Simulation summary

AgAuF4 (silver tetrafluoroaurate) in I4/mcm by rev-vdW-DF2 -> mean atomic volume 15.0 Å³ per atom [measured: volume 15.12 Å³/atom (diffraction)]
BaSbO5H3 in P-1 by r2SCAN+rVV10 -> calculated E_gap 4.01 eV
TiHf2B4 in Immm by r²SCAN -> calculated E_gap 0.00 eV
Fe2Rb3Cs4F11 in I4mm by r2SCAN+U -> magnetization M 0.00 μ_B/atom
MgPb2TeO6 in R3 by DD-r2SCANH with spin-orbit coupling -> calculated E_gap 4.68 eV
Fe4Cs7Te8 in Cmm2 by PBE -> E_form -0.67 eV per atom
CNI in R3m by HSE06 -> calculated smallest valence-to-conduction band separation at the same k-point 5.70 eV
WVZr in P-4m2 by PBE -> shear modulus 51 GPa, elastic modulus (E) 140 GPa
ordered In0.5Al0.5P in Pna21 by DD-r2SCANH with spin-orbit coupling -> lowest direct band-to-band transition energy minus band gap in DD-r2SCANH 0.00 eV
Rb2MgNiBr6 in P-3m1 by r2SCAN+rVV10 -> calculated E_gap 1.95 eV
GaTlNa2Se4 in I-4 by r2SCAN+rVV10 -> mean atomic volume 28.3 Å³ per atom
WMoC2 in P-6m2 by r²SCAN -> E_form -0.17 eV per atom